Simulation summary

HSEsol run on UCs2O4 (I4/mmm, tetragonal), (100)-oriented surface, 8.7-Å-thick slab finished: theoretical electronic band gap = 3.38 eV
r²SCAN+rVV10 run on HgBaKSb (F-43m, cubic) finished: theoretical electronic band gap = 1.06 eV
DFT-r2SCAN run on Co5CuAl6 (Cmmm), (010) surface, 6.1 Å film finished: theoretical electronic band gap = 0.00 eV
DFT-r2SCAN run on Cu3CaSiGe3O12 (R-3, rhombohedral) finished: theoretical electronic band gap = 1.87 eV
DFT-HSE06 run on Y2C, (10-11) surface slab, ca. 9 Å thick, outermost yttrium exchanged for lutetium finished: theoretical electronic band gap = 0.00 eV
HSE12s run on LaNa3Cl6 (R-3, rhombohedral), (11-20)-oriented surface, 10.5-Å-thick slab finished: theoretical electronic band gap = 5.77 eV
DFT (LDA) run on PtNiNb2 (C2/m, monoclinic) finished: theoretical electronic band gap = 0.00 eV
DFT-HSE06 run on AgLaCs2I6, (10-10) surface slab, ca. 7 Å thick, outermost iodine exchanged for bromine finished: theoretical electronic band gap = 3.76 eV
DFT-HSE06 run on Ni2PtW (I-4m2, tetragonal) finished: theoretical electronic band gap = 0.00 eV
HISS run on GaRhVTi (F-43m, cubic) finished: theoretical electronic band gap = 1.11 eV
DFT-HSE06 run on Na5GaGe2 (P21/m), (001) surface, 8.1 Å film finished: theoretical electronic band gap = 0.58 eV
r²SCAN+SOC run on Ga4CuY5 (P4/mmm, tetragonal) finished: theoretical electronic band gap = 0.00 eV
DFT-HSE06 run on Ga4Ag2PdBa (R-3m, rhombohedral), (10-10)-oriented surface, 6.3-Å-thick slab finished: theoretical electronic band gap = 0.00 eV
DFT-HSE06 run on TcCaBa2O6 (I4/m, tetragonal) finished: theoretical electronic band gap = 0.00 eV
optB88-vdW run on AuIr2Y3Mg3 (P-62m, hexagonal), (10-10)-oriented surface, 19.1-Å-thick slab finished: theoretical electronic band gap = 0.00 eV
DFT-r2SCAN run on CuLa3 (Imm2, orthorhombic), (100)-oriented surface, 9.0-Å-thick slab finished: theoretical electronic band gap = 0.00 eV
DFT-HSE06 run on ZnO2 (Pa-3, cubic), (001)-oriented surface, 4.9-Å-thick slab finished: theoretical electronic band gap = 3.92 eV; vs experimental value: ZnO2 (Pa-3): band gap 4.6 eV (nanostructure, optical absorption)
DFT-HSE06 run on OsTlO3 (R-3), (11-20) surface, 8.2 Å film finished: theoretical electronic band gap = 0.35 eV
HISS+SOC run on Pb4SSe2Te (P4/mmm), (110) surface, 12.3 Å film finished: theoretical electronic band gap = 1.00 eV
WC run on Cu2CoAlTi (Cmcm, orthorhombic) finished: theoretical electronic band gap = 0.00 eV
MS0 run on BiIn2Sr (Pmmn, orthorhombic), (100)-oriented surface, 9.7-Å-thick slab finished: theoretical electronic band gap = 0.00 eV
DFT-HSE06 run on Cr3HfC2N2 (P-1, triclinic) finished: theoretical electronic band gap = 0.00 eV
HISS+SOC run on CaSb2F12 (P-1, triclinic), two-dimensional structure, thickness 1 layer finished: theoretical electronic band gap = 8.93 eV
DFT-HSE06 run on Cu4Ag5 (P31m, trigonal), (10-10)-oriented surface, 4.1-Å-thick slab finished: theoretical electronic band gap = 0.00 eV